Computed values

Crystal; Space group; System; experiment; Method; Remark; Result
TaS3(100); C2/m; -; -; r²SCAN+rVV10; -; workfunction 4.69 eV
O3-NaVO2; -; -; -; r2SCAN; -; bulk modulus B0 128 GPa
Ag3PS4; I-42m; -; Ag3PS4 (Pmn21): optical gap 2.43 eV (at room temperature, by diffuse reflectance); HSE06; -; computed direct band gap 2.46 eV
Li4RuH5; I4/m; (101) surface; -; r2SCAN; -; ionization potential (IP) 2.96 eV
AgZnInTe3; Cm; -; -; r²SCAN+rVV10; -; "crystallographic density Dx 5.87 g/cm3; energy above the convex hull of competing phases 14 meV/atom; atomisation energy per atom 2.86 eV per atom"
B20 RuSi; -; -; -; r2SCAN; -; average volume per atom 13.0 Å³ per atom
InZr3N2; P63/mmc; -; -; r2SCAN; -; "crystallographic density Dx 7.39 g/cm3; energy above the convex hull of competing phases 26 meV/atom; atomisation energy per atom 6.28 eV per atom; DOS(EF) 0.48 per eV per atom"
Ac2PuO6; Pnnm; -; -; r2SCAN; the magnetic order is undecided; "largest site-resolved magnetic moment 1.97 Bohr magnetons; magnetization 0.13 T; energy of the lowest non-ferromagnetic order relative to the ferromagnetic state 0.0 meV per magnetic atom"
Na2AgP; Cmcm; -; -; r2SCAN; -; net spin moment 0.00 Bohr magnetons per atom
CaIn2P2; P63/mmc; -; -; r²SCAN+rVV10; -; bulk modulus B0 62 GPa
U2V2O11; P21/c; -; -; HSE06; -; computed energy gap 4.21 eV
MgPdTe; F-43m; -; -; r2SCAN; -; "crystallographic density Dx 6.67 g/cm3; energy above the convex hull of competing phases 38 meV/atom; atomisation energy per atom 3.44 eV per atom; DOS(EF) 0.03 per eV per atom"
Th4Ge3N2(100); C2/m; -; -; r2SCAN; -; surface energy γ 1.20 J m⁻²
Ca4N2BrF; Pm; -; -; r2SCAN; -; average volume per atom 19.4 Å³ per atom
γ-Ti3O5(112); -; -; -; r2SCAN; -; workfunction 4.10 eV
AgCdInS3; Cm; (112) surface; -; r²SCAN+rVV10; -; surface energy γ 0.58 J m⁻²